- Pd4Zr3Sb2As2 (I-42m): MACE-MPA-0 (machine-learned potential) mean atomic volume 21.6 Å3/atom
- Sn3ZrSSe7 (P3m1): r²SCAN+D3(BJ) (remark: doubtful) c-axis length 24.69 angstrom
- ordered Sn0.375Ge0.3125Si0.3125 (P3m1), (0001) in-plane biaxial strain of +2%: GFN1-xTB (tight binding) mean atomic volume 27.1 Å3/atom
- SbGaO3 (Cm): MACE-MPA-0 (machine-learned potential) (remark: without LO-TO splitting) highest optical phonon frequency at Γ 614 cm⁻¹
- SnHf2S5Se (P3m1), (0001) in-plane biaxial strain of -1.5%: rev-vdW-DF2 elastic strain energy 5.390 meV per atom, mean in-plane stress σ∥ (positive = tensile) -2.488 GPa
- C10H6O6 (C2/c): GW (G0W0@HSE06) theoretical bandgap 5.12 eV
- GaAlTe3 (Pmm2): DFT (PBEsol) mean atomic volume 30.9 Å3/atom
- Al2NiIrCo4 (Cmmm): PBEsol+SOC magnetic moment per atom 0.35 μB per atom
- HfSe (P6_3/mmc): PET-OMat-S (machine-learned potential) shear modulus (VRH average) 92.37 GPa, Hill-averaged Young's modulus 224.5 GPa, elastic constant C11 221.9 GPa, elastic constant C12 81.25 GPa, elastic constant C13 80.94 GPa, elastic constant C33 256.1 GPa
- La3LuO (Pm-3m): HSE06 hybrid DFT electronic density of states near the Fermi level (within about 0.4 eV) 0.725 states/eV per atom, shear modulus (VRH average) 30.34 GPa, Hill-averaged Young's modulus 76.74 GPa, elastic constant C11 82.61 GPa, elastic constant C12 41.10 GPa, elastic constant C13 40.29 GPa
- AlB2-type CrB2 (P6/mmm), (0001) in-plane biaxial strain of -1.5%: r2SCAN meta-GGA electronic density of states near the Fermi level (within about 0.2 eV) 0.432 states/eV per atom, mean magnitude of the group velocity on the Fermi surface 3.033 10⁵ m/s, spin polarization near the Fermi level 69.61 %, largest atomic spin magnetic moment 2.130 Bohr magnetons [observed: CrB2 (P6/mmm): ordered moment 0.5 μB (for Cr, in a cycloidal order, by neutron scattering, on a very thin sample)]
- PdMnLaSb2 (P4/nmm): DFT-LDA theoretical bandgap 0.00 eV